Si2N2O [Cmc21]
functional: GGA-PBEsol
unit-cell parameter a: 8.931 Å
lattice constant b: 5.521 Å
c-axis length: 4.868 Å
expt.: a = 8.843, b = 5.473, c = 4.835 Å (on the paper's own axes)

Mo4S3Te5 [#6], two-dimensional (2D) nanosheet, 1 layer
functional: PBE+D3(BJ)
formation energy: -0.4 eV/atom

(100) LaSH surface [#129], 4.1 Å film
functional: HSE06@PBE
computed min. direct gap: 3.744 eV

Cd4SSeTe2 [#156], neutral Se vacancy, 32-atom cell
functional: HSE
computed widest band gap in the vicinity of the Fermi level: 1.425 eV
computed HOMO-LUMO gap: 1.425 eV